Simulation summary

[PBE] rock-salt RbI in Fm-3m: electron effective mass = 0.33 m_e [measured: electron mass = 0.72 m_e (polaron mass, cyclotron resonance)]
[PBEsol] Zn2CaP2 in P-3m1, #164, -1% uniaxial deformation along [0001]: electron effective mass = 0.32 m_e
[PBE] HgBeS2 in R3m, #160, +2.4% uniaxial deformation along [0001]: electron effective mass = 0.14 m_e
[PBE+D3(BJ)] sinoite (disilicon dinitride oxide): electron effective mass = 0.58 m_e
[PBE] Na8SO3 in Pm-3m: electron effective mass = 0.31 m_e
[TPSS] zinc-blende ZnS in F-43m, #216, under biaxial strain of +3% in the (001) plane, other dimensions fixed: electron effective mass = 0.17 m_e [measured: unstrained ZnS (F-43m): electron mass = 0.2 m_e (infrared cyclotron resonance in pulsed fields)]
[LAK] B6O in R-3m: electron effective mass = 0.32 m_e
[r²SCAN] ordered Sn0.5Si0.5O2 in I-4, #82: electron effective mass = 0.59 m_e